DFT-PBEsol predicts that BaZn2Sn2 [P4/nmm, tetragonal] (+2% biaxial strain in the (001) plane, other dimensions held) has an average nearest-neighbour interatomic distance of 2.913 Å, a shortest Zn–X distance (X in the first shell) of 2.679 Å and a longest Zn–neighbour distance in the first coordination sphere of 2.829 Å.
r2SCAN+rVV10 gives Ti [Im-3m] a second-order elastic constant C12 of 83.52 GPa, a second-order elastic constant C44 of 5.08 GPa and a maximum spin magnetic moment on a single atom of 1.044 μB.
DFT-PBEsol predicts that LiInTa2N4 [I-4m2, tetragonal] (on the lattice of LiBiTa2N4) has a DOS near E_F (about ±0.2 eV) of 0.385 states/eV per atom.
DFT-PBE gives Fe2CoNi [P4/mmm, tetragonal] (-0.5% biaxial strain in the (001) plane) a DOS near E_F (about ±0.2 eV) of 1.207 states/eV per atom, an electron spin polarization in an energy window around E_F of -73.31 %, a maximum spin magnetic moment on a single atom of 2.817 μB, a total energy per atom referenced to zero strain of 0.183 meV per atom and a mean in-plane normal stress in the tension-positive convention of -0.510 GPa.
DFT (LDA) predicts that ZrRuSiN [R3m] has a DOS near E_F (about ±0.2 eV) of 0.797 states/eV per atom and an average Fermi velocity of 2.217 10⁵ m/s.
In experiments on Pd (Fm-3m), the volume is 14.75 Å³/atom (diffraction). SevenNet-l3i5 (machine-learned potential) gives Pd (palladium) a cell volume per atom of 15 Å^3/atom.
mBJ predicts that AlBP2 [Pm] has a m_h* (harmonic average over directions) of 0.423 m_0.
DFT-PBE gives LuSc3AlN5 [R3m, rhombohedral] (remark: doubtful: the gap is so narrow that the bands may be inverted) a m_e* of 0.25 m_0.
PBE+D3(BJ) predicts that NbNBr [P3m1, trigonal] has a cell volume per atom of 17 Å^3/atom.
DFT (LDA) gives MgCdZnO3 [Cm] (+2% uniaxial strain along [001]) a total energy per atom referenced to zero strain of 0.711 meV per atom and a σ (uniaxial, tension positive) of 0.942 GPa.
DFT-PBEsol gives ThAu2 [P6/mmm, hexagonal] a lowest optical phonon frequency at Γ (imaginary shown as negative) of 65.89 cm⁻¹.
PBE+D4 predicts that CaCdBr4 [P2/m, monoclinic] has a m_e* of 0.37 m_0.
PET-OMat-S (machine-learned potential) gives PbGe3SeSTe2 [Pm, monoclinic] a modulus of rigidity (Hill average) of 14.88 GPa, an isotropic Young's modulus in the Voigt–Reuss–Hill (VRH) scheme of 38.54 GPa, a Poisson's ratio (Hill) of 0.295, a longitudinal acoustic velocity (polycrystalline average) of 2.928 km/s, a v_t (polycrystal) of 1.580 km/s and a Θ_D (elastic) of 173.8 K.
PBEsol+SOC predicts that Ti4Nb2CN [P-3m1] has a computed E_gap of 0.0 eV.
PW91 predicts that TaPbS2 [P63/mmc, hexagonal] (remark: doubtful) has a DOS near E_F (about ±0.2 eV) of 0.386 states/eV per atom.
DFT-PBE predicts that LuSH [P4/nmm, tetragonal] has a m_h* (harmonic average over directions) of 0.717 m_0, a modulus of rigidity (Hill average) of 60.12 GPa, an isotropic Young's modulus in the Voigt–Reuss–Hill (VRH) scheme of 147.8 GPa, a second-order elastic constant C11 of 187.7 GPa and a second-order elastic constant C12 of 57.78 GPa.